First-principles data

Y2Si2O7 (P21/m), +2% biaxial strain in the (001) plane, other dimensions held; PET-OMat-S+D3(BJ) (machine-learned potential); energy relative to the unstrained cell 8.580 meV/atom; mean in-plane stress, positive in tension 5.068 GPa
Ge₂MnTe₄ (#166); r²SCAN+rVV10; net moment 0.5 μB per atom
Ni₈AuPdSn₂ (#156); MACE-MPA-0 (machine-learned potential); energy of formation 0.0 eV per atom
HgZn₄Se₂Te₃ (#160); r2SCAN; volume 27 Å³ per atom
GaB4Sb3P2 (R3m); SCAN; density of states within about 0.2 eV of the Fermi level 0.196 states/eV per atom
TeAsBr (#156); PET-MAD-S 1.6+D3(BJ) (machine-learned potential); volume 29 Å³ per atom
Fe₃Au₈ (#12), spins ferromagnetic; HSE06; density of states within about 0.4 eV of the Fermi level 0.263 states/eV per atom; spin polarisation near the Fermi level -15.93 %; largest spin moment on one atom 3.619 μB
ZrSe₂ (#166); rev-vdW-DF2; elastic constant C44 3.20 GPa; Poisson's ratio (Hill average) 0.294
ZrW₃SSe₇ (#8); PBEsol; density of states within about 0.4 eV of the Fermi level 0.400 states/eV per atom
Ru₃Ge (#221); MS2 (remark: doubtful); volume 14 Å³ per atom
Rb₂PtF₅ (#123); r2SCAN; refractive index at 193 nm 1.623; extinction coefficient at 193 nm 0.391
ZrCd₂ (#141); PBEsol; volume 21 Å³ per atom
C₈H₁₀ (#14), at 1 GPa; r²SCAN+D3(BJ); mean electron mass 1.89 electron masses
Ti₆C₃N (#5); r2SCAN; density of states within about 0.2 eV of the Fermi level 0.472 states/eV per atom
HfS₂Br₂ (#12), +4.5% biaxial strain in the (001) plane, other dimensions held; HSE06+D3; computed band gap 2.5 eV
Mn₅C₃ (#140), on the lattice of Mn5B3; PBEsol; density of states within about 0.4 eV of the Fermi level 0.987 states/eV per atom; spin polarisation near the Fermi level 10.42 %; Poisson's ratio (Hill average) 0.347; longitudinal speed of sound in a polycrystal 4.730 km/s; transverse speed of sound in a polycrystal 2.291 km/s; elastic Debye temperature 373.7 K
NbCo₄Al₃ (#139), +2% biaxial strain in the (001) plane; r2SCAN; volume 13 Å³ per atom
YScO3 (Pnma); v2-sregTM; median energy of the optical transitions 8.317 eV
Ta₇Pd (#200); M06-SX; density of states within about 0.2 eV of the Fermi level 0.646 states/eV per atom
In₂Ga₅PSb₆ (#160), +3.6% uniaxial strain along [0001]; PBEsol; energy relative to the unstrained cell 9.892 meV/atom; uniaxial stress, positive in tension 3.091 GPa
BeCd3TeS3 (Amm2), on the lattice of BeHg3TeS3; PBEsol; onset of strong absorption (10 per μm) 2.704 eV; reflectance at 589 nm 24.13 %; refractive index at 589 nm 2.911; extinction coefficient at 589 nm 0.226; refractive index at 193 nm 1.980; extinction coefficient at 193 nm 1.951
CCl₃F₃Ge (#12), on the lattice of CCl3F3Si; BEEF-vdW (remark: doubtful); mean electron mass 2.36 electron masses
TaW₆Cu (#123); HSE12s; computed band gap 0.0 eV
U₃ReO₁₂ (#229); LDA+U (remark: doubtful); density of states within about 0.4 eV of the Fermi level 0.317 states/eV per atom; spin polarisation near the Fermi level 54.87 %
NaClF₆ (#148); r2SCAN (remark: doubtful: two programs disagree under PBEsol); refractive index at 193 nm 2.096; extinction coefficient at 193 nm 0.356
Sn₇SSe₅Te (#160); PBEsol (remark: doubtful: the gap is so narrow that the bands may be inverted); hole mass (harmonic mean over directions) 0.133 m_e
Mo₂AlC MAX phase; MACE-MPA-0 (machine-learned potential); volume 13 Å³ per atom
Sc₄Ir₃ (#166), +0.5% uniaxial strain along [11-20]; PBEsol; volume 18 Å³ per atom
CoCl₂ (#164); QSGW; computed band gap 7.7 eV [experiment: CoCl2 (R-3m): optical gap = 3.35 eV (single crystal, charge-transfer absorption edge)]
MnPd₃ (#194); PET-OMat-S (machine-learned potential); bulk modulus 147 GPa
AgIn3Sb2Te2 (P-4m2); PBEsol; elastic constant C44 22.47 GPa; Poisson's ratio (Hill average) 0.328; longitudinal speed of sound in a polycrystal 3.366 km/s; transverse speed of sound in a polycrystal 1.703 km/s; elastic Debye temperature 175.7 K
AuCl₃ (#14), -0.5% uniaxial strain along [100]; GW (G0W0 from r²SCAN); computed band gap 3.6 eV